Calculated properties

| formula | symmetry | case | theory | remark | result | measured |
|---|---|---|---|---|---|---|
| Li2TaPO6 | R-3 | - | DFT-PBE | - | ΘD (elastic) 728.2 K | - |
| cubic perovskite caesium cadmium chloride | - | ε_biax = +1.5% in the (001) plane | BLYP | - | volume per atom 33 Å3/atom | unstrained CsCdCl3 (Pm-3m): volume 28.12 Å³/atom (diffraction) |
| L11 CuNi | R-3m | - | rVV10 | - | total magnetic moment per atom 0.0 Bohr magnetons per atom | - |
| Mo3Mn3IrPt | Pm | - | PET-OMat-S (machine-learned potential) | - | volume per atom 14 Å3/atom | - |
| Sr2Lu2Mn4O11 | Cmmm | - | PBE+U | - | total magnetic moment per atom 0.8 Bohr magnetons per atom | - |
| TiMo | Cmmm | - | DFT-PBEsol | - | volume per atom 15 Å3/atom | - |
| ordered Sc0.5In0.25Al0.25N | I-4m2 | ε_biax = -0.8% in the (100) plane | PBE0 | - | calculated band gap 3.3 eV | - |
| ordered MnGa0.5Al0.5Sn | P4mm | - | WC | doubtful: it includes the strain energy of another functional's geometry | formation energy from the elements 0.0 eV per atom | - |